Computed values

crystal  space group  case  functional  remark  result  measured
cubic perovskite KNbO$_3$  -  (001) in-plane biaxial strain of +0.75%  LAK  -  energy relative to the unstrained cell 1.687 meV/atom; mean in-plane stress, positive in tension 3.210 GPa  -
BiSbS3  -  sheet, on the lattice of BiSbSe3  DFT (LDA)  -  electron affinity 5.9 eV  -
RuNiAl2  P4/mmm  -  DFT-r2SCAN  -  density of states within about 0.2 eV of the Fermi level 0.330 states/eV per atom; mean Fermi velocity 5.559 10⁵ m/s  -
ilmenite AgSbO3  R-3  -  DFT (LDA)  doubtful: the cell is unstable against strain in DFT  elastic constant C11 215.2 GPa; elastic constant C12 125.6 GPa; elastic constant C13 84.19 GPa; elastic constant C33 102.6 GPa; elastic constant C44 -8.29 GPa  -
Ti2NbN3  C2/m  -  DFT (LDA)  -  shortest distance from N to its first shell of neighbours 2.071 Å; longest distance from N to its first shell of neighbours 2.152 Å  -
MnFeCo$_3$Ni$_3$  #99  -  DFT-PBEsol  -  density of states within about 0.2 eV of the Fermi level 1.212 states/eV per atom; spin polarisation near the Fermi level -2.70 %; largest spin moment on one atom 2.641 μB  -
GaAl  #8  [001], [010] shear strain component = +4.5%  PET-MAD-S 1.6 (machine-learned potential)  -  energy relative to the unstrained cell 1.527 meV/atom; shear stress 0.638 GPa  -
ZrTaSi$_4$  #38  -  DFT-PBE  -  density of states within about 0.2 eV of the Fermi level 0.445 states/eV per atom  -
MgB2Cl8  P-3m1  -  PBE+D3(BJ)  -  formation energy -1.1 eV/atom  -
ScGaAl2N4  P-42m  -  PET-OMat-S (machine-learned potential)  -  formation energy -1.2 eV/atom  -
PtRuNi$_2$Si$_4$  #6  -  DFT-PBEsol  -  formation energy -0.6 eV/atom  -
Cs$_2$ZrF$_4$I$_2$  #123  lattice parameters set to Cs$_2$ZrF$_4$Br$_2$ values  RPBE  -  density of states at the Fermi level 0.421 states/eV per atom  -
SrMgO2  P4/mmm  -  PBE0@PBE  -  calculated band gap 4.1 eV  -
CoNiGeSi  #99  -  PET-OMat-S (machine-learned potential)  -  formation energy -0.3 eV/atom  -
SiO2  P6422  +1.5% biaxial strain in the (0001) plane  DFT-PBEsol  -  volume 14 Å³/atom  unstrained SiO2 (P6222): volume = 13.23 Å³/atom (diffraction)
TaCr₂MoCN₃  P3m1  -  DFT-PBE  -  formation energy -0.4 eV/atom  -
zinc blende BeO  -  (111) in-plane biaxial strain of +1.6%  PBE0@PBE  -  calculated smallest direct gap 9.556 eV  unstrained BeO (wurtzite, P63mc): band gap = 10.6 eV
Cu$_2$InAlO$_4$  #162  -  SevenNet-l3i5 (machine-learned potential)  -  bulk modulus 151 GPa  -
GeZrO4  P-4m2  -  HSE03  -  calculated smallest direct gap 2.167 eV  -
Mg$_2$SiO$_4$  #164  -  rigid-ion Morse (force field)  -  volume 11 Å³/atom  Mg2SiO4 (Pnma): volume = 10.37 Å³/atom (295 K, diffraction)
CoAgSi$_2$  #26  -  DFT-PBEsol  -  volume 14 Å³/atom  -
LuCu4Al8  I4/mmm  -  DFT-r2SCAN  -  density of states within about 0.4 eV of the Fermi level 0.239 states/eV per atom  -
LiInO2  I41/amd  -1.2% biaxial strain in the (001) plane  PET-MAD-S 1.6 (machine-learned potential)  -  lowest optical phonon at the zone centre (negative if imaginary) 129.3 cm⁻¹  -
SnSi$_3$C$_2$Ge$_2$  #6  -  SevenNet-0 (machine-learned potential)  -  shear modulus (Hill average) 36.99 GPa; Young's modulus (Hill average) 98.47 GPa; Poisson's ratio (Hill average) 0.331; Vickers hardness (empirical estimate) 5.585 GPa; longitudinal speed of sound in a polycrystal 5.606 km/s; transverse speed of sound in a polycrystal 2.817 km/s  -
NaLiSe  #216  -  PBE0@PBE  -  calculated band gap 4.0 eV  -
Pt$_2$AgCuAl$_{12}$  #156  20 GPa  DFT-PBEsol  -  volume 14 Å³/atom  -
Hf$_8$Si$_7$Ge  #12  -  PW91  -  density of states within about 0.4 eV of the Fermi level 0.449 states/eV per atom  -
Pd$_2$GeSi  #11  -  MACE-MPA-0 (machine-learned potential)  -  formation energy -0.5 eV/atom  -
HfO2  P42/nmc  -  HSE06@PBE  -  calculated smallest direct gap 6.435 eV  HfO2 (monoclinic, P21/c): smallest direct gap = 5.61 eV (powder, 300 K, diffuse reflectance)
GaInO$_3$  #161  (0001) in-plane biaxial strain of +1.5%  DFT-PBE  -  calculated band gap 1.3 eV  unstrained GaInO3 (β-Ga2O3 type, C2/m): band gap = 3.3 eV (approximate)
ZrPdSe$_4$  #10  +1.2% uniaxial deformation along [001]  DFT (LDA)  -  density of states within about 0.2 eV of the Fermi level 0.306 states/eV per atom; energy relative to the unstrained cell 0.439 meV/atom; uniaxial stress, positive in tension 0.655 GPa  -
AuTlS$_2$  #156  -  PBE+D3(BJ)  -  volume 25 Å³/atom  -